Computed values

crystal  space group  system  method  remark  result  experimental value
Ti<sub>3</sub>HfSi<sub>4</sub>  P2<sub>1</sub>/m, monoclinic  P21/m site ordering, fraction of unlike pairs = 30%  PBEsol  -  DOS within ~0.4 eV of E<sub>F</sub> 0.393 states/eV per atom  -
AlZr<sub>6</sub>SiC<sub>4</sub>  P-6m2, hexagonal  -  LDA  -  DOS within ~0.4 eV of E<sub>F</sub> 0.294 states/eV per atom  -
Ti2TaNbSe8  C2/m  -  PBEsol  doubtful  DOS within ~0.4 eV of E<sub>F</sub> 0.550 states/eV per atom  -
NiCo<sub>3</sub>Si<sub>8</sub>  C2/m, monoclinic  +1.5% equibiaxial strain in (100)  r2SCAN  -  DOS within ~0.4 eV of E<sub>F</sub> 0.257 states/eV per atom; energy relative to the unstrained structure 6.839 meV atom⁻¹; average in-plane stress (σ<sub>xx</sub> + σ<sub>yy</sub>)/2 (tensile > 0) 5.670 GPa  -
Nb2WMoS8  P3m1  +3% biaxial strain in the (0001) plane, other dimensions held  GFN1-xTB (tight binding)  doubtful: it relaxed to a cell whose proportions differ from the given one's by over 8%  DOS within ~0.4 eV of E<sub>F</sub> 0.490 states/eV per atom; energy relative to the unstrained structure 16.79 meV atom⁻¹; average in-plane stress (σ<sub>xx</sub> + σ<sub>yy</sub>)/2 (tensile > 0) 4.878 GPa  -
W2Ti2SeSTe6  Pm, monoclinic  -  LDA  -  DOS within ~0.4 eV of E<sub>F</sub> 0.464 states/eV per atom  -
W5Si3  I4/mcm  -  MS2  -  DOS within ~0.4 eV of E<sub>F</sub> 0.549 states/eV per atom  -
MoW<sub>3</sub>GeSi<sub>7</sub>  Cm, monoclinic  +2.4% equibiaxial strain in (001)  r2SCAN+rVV10  -  DOS within ~0.4 eV of E<sub>F</sub> 0.131 states/eV per atom  -
Sr3Fe2O5Br2  I4/mmm  -  r2SCAN+rVV10  not the ground state  DOS within ~0.4 eV of E<sub>F</sub> 0.158 states/eV per atom; spin polarisation of the electronic states near the Fermi level -49.27 %; largest single-site spin moment (m<sub>max</sub>) 3.649 μB  ordered moment = 4.08 μB (for Fe, 4 K, neutron powder diffraction)
GaB5P3As3  P3m1  -  r2SCAN  -  DOS within ~0.4 eV of E<sub>F</sub> 0.115 states/eV per atom  -
HfNb2TiO8  Pm  -  TPSS  -  DOS within ~0.4 eV of E<sub>F</sub> 0.449 states/eV per atom  -
W<sub>3</sub>HfC<sub>2</sub>  P6<sub>3</sub>/mmc, hexagonal  (0001) biaxial strain, ε<sub>∥</sub> = +2%, ε<sub>⊥</sub> = 0  WC  -  DOS within ~0.4 eV of E<sub>F</sub> 0.778 states/eV per atom; energy relative to the unstrained structure 18.39 meV atom⁻¹; average in-plane stress (σ<sub>xx</sub> + σ<sub>yy</sub>)/2 (tensile > 0) 10.82 GPa  -
WHf<sub>3</sub>O<sub>8</sub>  C222, orthorhombic  -  LAK  doubtful: a missing or small moment may come from starting with too little spin, or none  DOS within ~0.4 eV of E<sub>F</sub> 0.566 states/eV per atom  -
Si<sub>3</sub>C<sub>2</sub>Ge  Cm, monoclinic  P = 3 GPa  PBE  -  DOS within ~0.4 eV of E<sub>F</sub> 0.178 states/eV per atom  -
NbTiN<sub>2</sub>  P2/m, monoclinic  -  PBEsol  -  DOS within ~0.4 eV of E<sub>F</sub> 0.411 states/eV per atom  -
Ta2NbV3N6  P-6  +3% biaxial strain in the (0001) plane, other dimensions held  vdW-DF-C09  doubtful: the average over energy may be far from the value at the Fermi level itself, and can even change the other way  DOS within ~0.4 eV of E<sub>F</sub> 0.253 states/eV per atom  -